First-principles data

Hf2Zr4RuSn2 (Amm2) by hybrid DFT (HSE06) → formation energy -0.50 eV atom⁻¹
Sr2BO3Br (P321) by vdW-DF3-opt2 → effective mass of electrons 0.50 m_0
rock salt GaTe (Fm-3m), under uniaxial strain of +0.75% in the [001] direction by DFT (LDA) → cell volume per atom 23.8 Å^3/atom [expt.: unstrained GaTe (C2/m): volume = 29.94 Å³/atom (diffraction)]
Cr2FeGaN (P4/mmm), +2.4% biaxial (001) strain at constant perpendicular cell length by rMS-RPBEl (remark: doubtful) → net magnetic moment μ 0.64 μB per atom
Ni3CuInBi (P-6m2) by DFT (r2SCAN) → cell volume per atom 14.8 Å^3/atom
Mn2FePtCo2 (P4mm) by mBEEF → N(E) within ~0.2 eV of EF 0.427 states/eV per atom, spin polarisation of the electronic states near the Fermi level 20.35 %, largest on-site spin moment 3.658 Bohr magnetons
SrB2O4 (Cccm) by MACE-MPA-0 (machine-learned potential) → cell volume per atom 11.1 Å^3/atom [expt.: SrB2O4 (Pbcn): volume = 12.26 Å³/atom (293 K, diffraction)]
Hf6RhPb2 (P-62m), under uniaxial strain of +2% in the [0001] direction by vdW-DF-C09 → N(E) within ~0.2 eV of EF 0.897 states/eV per atom
Fe4Pt3Pd2 (C2/m) by BEEF-vdW → net magnetic moment μ 1.51 μB per atom
ZnTa2O6 (C2), biaxially strained by +1.2% in the (001) plane by PET-MAD-S 1.6 (machine-learned potential) → cell volume per atom 12.5 Å^3/atom [expt.: unstrained ZnTa2O6 (Pbcn): volume = 11.32 Å³/atom (diffraction)]
LuRh2Ni (P4/mmm) by PET-OMat-S (machine-learned potential) (remark: without LO-TO splitting) → highest optical phonon frequency at Γ 194 cm⁻¹
Ti3Ru2Tl3 (P-62m) by MACE-MPA-0 (machine-learned potential) (remark: without LO-TO splitting) → highest optical phonon frequency at Γ 189 cm⁻¹